Nb3CrN4 (C2/m)
functional: DFT-PBEsol
remark: not the ground state
density of states N(E) averaged over approximately EF ± 0.2 eV: 0.527 states/eV per atom
spin polarization near EF: 22.86 %
largest on-site spin moment: 1.928 μB

BiPO5 (Cc)
functional: HSE06@PBE
theoretical energy band gap: 3.53 eV

InGa3Se2S2 (P3m1), uniaxially strained by -1.5% along [1-100]
functional: r²SCAN+D4
theoretical direct band gap: 1.645 eV

PbSrHf2O6 (P4mm)
functional: DFT-HSE06
theoretical direct band gap: 4.787 eV

InAlNSb (R3m), -2.25% uniaxial strain along [1-100]
functional: DFT-PBEsol
density of states N(E) averaged over approximately EF ± 0.2 eV: 0.245 states/eV per atom

PtTe2 (P-3m1)
functional: PBE+D3(BJ)
a: 4.054 angstrom
unit-cell parameter c: 5.073 angstrom
density: 10.36 g/cm³
mean nearest-neighbor separation: 2.705 angstrom
observed: a = 4.026, c = 5.221 Å (Cd(OH)2 type, 293 K, X-ray powder diffraction), density = 10.16 g/cm³ (moncheite)

SrCaPb2O6 (P4/mmm)
functional: DFT-PBEsol
remark: doubtful: it includes the strain energy of another functional's geometry
ΔHf: -1.54 eV/atom

Na2MnSnTe4 (Cm)
functional: DFT-PBE
density of states N(E) averaged over approximately EF ± 0.2 eV: 0.438 states/eV per atom
spin polarization near EF: 33.14 %
largest on-site spin moment: 3.619 μB

PbRuAs2 (R3m)
functional: DFT-PBEsol
density of states N(E) averaged over approximately EF ± 0.2 eV: 0.810 states/eV per atom
mean carrier speed at the Fermi energy: 3.881 10⁵ m/s

Ga2PAs (P3m1), under biaxial strain of +2.4% in the (0001) plane
functional: DFT-PBEsol
theoretical energy band gap: 0.48 eV
observed: unstrained Ga2PAs (alloy, F-43m): band gap = 2.0 eV (300 K)

ReTe2, two-dimensional structure
functional: PW91
density of states N(E) averaged over approximately EF ± 0.2 eV: 0.668 states/eV per atom

rhombohedral Sb, under biaxial strain of +0.5% in the (0001) plane
functional: RPBE
remark: doubtful: the k-mesh, or the interpolation on it, may be too coarse
density of states N(E) averaged over approximately EF ± 0.2 eV: 0.066 states/eV per atom

Ni3Co4 (I4/mmm)
functional: DFT-PBEsol
cell volume per atom: 10.4 Å3/atom

Fe14CoNi (Cmmm)
functional: SevenNet-0 (machine-learned potential)
Hill shear modulus: 54.59 GPa
Hill-averaged Young's modulus: 148.9 GPa
ν (Hill average): 0.364
longitudinal acoustic velocity (polycrystalline average): 5.653 km/s
vt (polycrystal): 2.614 km/s
θD from the mean sound velocity: 386.3 K

Pd2Zn3 (P4/mmm)
functional: DFT (LDA)
remark: without LO-TO splitting
highest Γ-point phonon frequency: 222 cm⁻¹

RuCo2PdSi8 (R3m)
functional: PET-OMat-S (machine-learned potential)
Hill shear modulus: 42.86 GPa
Hill-averaged Young's modulus: 116.8 GPa
C11: 193.3 GPa
C12: 105.3 GPa
C13: 121.8 GPa
C33: 189.6 GPa

Ba2ZnTeO6 (Fm-3m), +2% biaxial strain in the (001) plane
functional: BLYP
remark: doubtful
hole effective mass mh* harmonically averaged over directions: 1.260 m₀

TaNbCo4 (R-3m), spins alternating (11-20) planes
functional: DFT-PBEsol
cell volume per atom: 12.3 Å3/atom

PdPtMn2 (F-43m)
functional: DFT-PBE
remark: not the ground state
density of states N(E) averaged over approximately EF ± 0.2 eV: 1.084 states/eV per atom
mean carrier speed at the Fermi energy: 3.031 10⁵ m/s
spin polarization near EF: -18.01 %
largest on-site spin moment: 3.637 μB
observed: PdPtMn2 (alloy, P4/mmm): ordered moment = 4.09 μB (for Mn, 296 K, neutron powder diffraction)

ZrMn9In2 (P4/mbm)
functional: DFT-PBE
ΔHf: 0.09 eV/atom

MgZnO2 (P3m1), ordering with P3m1 symmetry, 33% of pairs unlike
functional: DFT-r2SCAN
ΔHf: -2.25 eV/atom

CSiO4 (I4_1md), uniaxial [110] strain of +2.4%, laterally clamped
functional: DFT-PBEsol
hole effective mass mh* harmonically averaged over directions: 2.219 m₀
E(ε) − E(0): 2.863 meV atom⁻¹
tension-positive uniaxial stress: 4.663 GPa

HfZrC2 (R-3m), under biaxial strain of -2% in the (0001) plane
functional: DFT-PBE
lowest optical phonon frequency at Γ (imaginary shown as negative): 164.2 cm⁻¹

Sn2GeSe3 (P-3m1), (10-10) biaxial strain, ε∥ = +3%, ε⊥ = 0
functional: r²SCAN+rVV10
theoretical energy band gap: 0.00 eV

Ga3Al2Sb3Bi2 (R3m), under biaxial strain of +2% in the (0001) plane
functional: DFT-PBEsol
E(ε) − E(0): 7.201 meV atom⁻¹
⟨σ∥⟩ (tension positive): 1.910 GPa

Ag2TaNbO6 (R3)
functional: DFT-PBE
cell volume per atom: 12.5 Å3/atom

InOBr (Pmmn), uniaxial [010] strain of +4.5%, laterally clamped
functional: HSE06@PBE
theoretical energy band gap: 2.85 eV

B4SbAs2P (P-42m)
functional: PET-OMat-S (machine-learned potential)
Hill shear modulus: 108.4 GPa
Hill-averaged Young's modulus: 251.0 GPa
C11: 239.2 GPa
C12: 64.09 GPa
C13: 63.39 GPa
C33: 239.6 GPa

Sc2AgAl (F-43m)
functional: PET-MAD-S 1.6 (machine-learned potential)
remark: without LO-TO splitting
highest Γ-point phonon frequency: 259 cm⁻¹

Zr3Sn (Fm-3m), lattice fixed to that of Ti3Sn
functional: DFT-PBE
remark: without LO-TO splitting
highest Γ-point phonon frequency: 236 cm⁻¹

InGa2P3 (I-4m2), -3.6% uniaxial strain along [100], other dimensions held
functional: DFT-PBEsol
remark: doubtful
effective mass of electrons: 0.35 m₀

LuNi5 (P6/mmm)
functional: DFT-PBE
net magnetization: 0.26 Bohr magnetons per atom